Computed values

At the PBE+U level, Ag2NiGe2O6 in Fdd2 shows a lattice constant a of 7.408 Å, a lattice constant b of 22.60 Å and a lattice constant c of 7.705 Å.
At the PBEsol level, the barium lead zirconium oxide BaPbZr2O6 in P4/mmm shows a volume of 14.5 Å³ per atom.
In experiments on Pb2WO5 (C2/c), the band gap is 3.4 eV (powder, UV/Vis reflectance edge). At the HSE06@PBE level, the lead tungsten oxide Pb2WO5 in Pnma shows a calculated smallest direct gap of 3.104 eV.
According to GW (G0W0@PBE), BiSbO4 in Cmmm (at 4 GPa) has a calculated smallest direct gap of 2.743 eV.
At the LDA level, the hafnium titanium vanadium oxide HfTi2VO8 in Pm (+1.6% [100] uniaxial strain) shows a largest spin moment on one atom of 0.935 μB.
At the PBE+D3(BJ) level, AsSbSTe2 in R3m shows a calculated band gap of 0.31 eV.
According to rSCAN, CuGaSiO4 in I212121 (at 3 GPa) has a calculated smallest direct gap of 0.753 eV.
Experimentally, unstrained GaI3O9 (P63) has an optical gap of 3.94 eV (at an unstated temperature, by optical measurement). At the LDA level, GaI3O9 in P6_3 ((0001)-plane biaxial strain: +3.6%) shows a calculated smallest direct gap of 3.132 eV.
At the GW (G0W0@PBE) level, GeSiN2O in P2_1 shows a calculated band gap of 5.72 eV.
At the SevenNet-l3i5 (machine-learned potential) level, Co3Pt in Pm-3m (at 20 GPa) shows a volume of 11.2 Å³ per atom.
According to MACE-MPA-0 (machine-learned potential), the gallium aluminum selenide GaAlSe3 in Cm has a bulk modulus of 51 GPa.
According to PBEsol, Pt4GeSi3 in Pm (-1% uniaxial strain along [010]) has a longest distance from Ge to its first shell of neighbours of 2.900 Å and a mean transverse strain of 0.392 %.
At the HSE06@PBE level, BaFCl in P4/nmm (same cell size and shape as BaFBr) shows a calculated smallest direct gap of 6.904 eV.
According to EAM (force field), PtPdAu6 intermetallic in P4/mmm ((001)-plane biaxial strain: -2.4%) has an energy relative to the unstrained cell of 6.599 meV/atom and a mean in-plane stress, positive in tension of -2.852 GPa.
According to rSCAN, In4GaBAs6 in Cm (remark: doubtful: it includes the strain energy of another functional's geometry) has a formation energy of -0.19 eV per atom.
According to PBE, the titanium niobium vanadium oxide Ti2NbVO8 in Cmm2 (+1.2% [010] uniaxial strain) has a lattice constant a of 6.583 Å, a lattice constant b of 6.723 Å, a lattice constant c of 5.979 Å, a density of 4.613 g/cm³, a mean distance to the nearest neighbour of 1.935 Å and a shortest distance from O to its first shell of neighbours of 1.895 Å.
According to PET-OMat-S (machine-learned potential), Sn7C in P-43m (-4.5% biaxial strain in the (001) plane) has a volume of 29.9 Å³ per atom.
At the r2SCAN level, 8H-ZnS ((0001)-plane biaxial strain: -0.8%) shows a strain normal to the (0001) plane of 0.495 %.
According to PBE, the cesium thallium bromide CsTlBr3 in Pm-3m has a density of states within about 0.2 eV of the Fermi level of 0.241 states/eV per atom, a shear modulus (Hill average) of 6.12 GPa, a Young's modulus (Hill average) of 16.48 GPa, an elastic constant C11 of 27.90 GPa, an elastic constant C12 of 12.87 GPa and an elastic constant C44 of 5.33 GPa.
At the MACE-MPA-0+D3(BJ) (machine-learned potential) level, ordered Mg0.6Zn0.4O in R-3m shows a bulk modulus of 169 GPa.
According to PET-MAD-S 1.6 (machine-learned potential), the tin silicide SnSi5 in P3m1 (same cell size and shape as GeSi5) has a shear modulus (Hill average) of 44.72 GPa, a Young's modulus (Hill average) of 118.0 GPa, an elastic constant C11 of 172.2 GPa, an elastic constant C12 of 78.65 GPa, an elastic constant C13 of 69.32 GPa and an elastic constant C33 of 202.3 GPa.
According to r2SCAN, SnSSe in Cc has a shortest distance from Se to its first shell of neighbours of 2.539 Å and a longest distance from Se to its first shell of neighbours of 2.542 Å.
According to HSE06@PBE, ordered Hf0.25Zr0.75O2 in Cmmm (at a pressure of 4 GPa) has a calculated band gap of 5.47 eV.
At the r2SCAN level, the lutetium selenide Lu2Se3 in R-3c shows a density of 7.180 g/cm³, a mean distance to the nearest neighbour of 2.775 Å, a lattice constant a of 7.015 Å, a lattice constant c of 19.11 Å and a mean distance from the Se site to its 4 nearest neighbours of 2.809 Å.
At the PBEsol level, ordered FeSn0.5Si0.5 in P-6m2 shows a density of states within about 0.4 eV of the Fermi level of 0.910 states/eV per atom, a spin polarisation near the Fermi level of -58.51 % and a largest spin moment on one atom of 1.154 μB.
At the PBEsol level, the lanthanum scandium iron oxide La2ScFeO6 in P4/mmm (remark: doubtful: it includes the strain energy of another functional's geometry) shows a formation energy of -3.05 eV per atom.
According to r2SCAN, LiMnF3 in R-3 (remark: not the ground state) has a net magnetic moment of 1.00 μB per atom.
According to rigid-ion Morse (force field), SnGeO4 in Cmmm (at 7.5 GPa) (remark: without LO-TO splitting) has a highest zone-center phonon frequency of 957 cm⁻¹.
At the PET-OMAD-S (machine-learned potential) level, TaW6Mo in P2/m shows a lowest optical phonon at the zone centre (negative if imaginary) of 79.02 cm⁻¹.
At the PBEsol level, the scandium germanide ScGe in Cmcm ((100)-plane biaxial strain: +1%) shows a density of states within about 0.2 eV of the Fermi level of 0.514 states/eV per atom, a mean Fermi velocity of 4.365 10⁵ m/s, an energy relative to the unstrained cell of 1.985 meV/atom and a mean in-plane stress, positive in tension of 1.837 GPa.
At the PET-OMat-S (machine-learned potential) level, ordered AlAs0.25Sb0.75 in R3m shows a bulk modulus of 52 GPa.
According to rev-vdW-DF2, ordered TiS0.25Se1.75 in P3m1 has a volume of 21.5 Å³ per atom.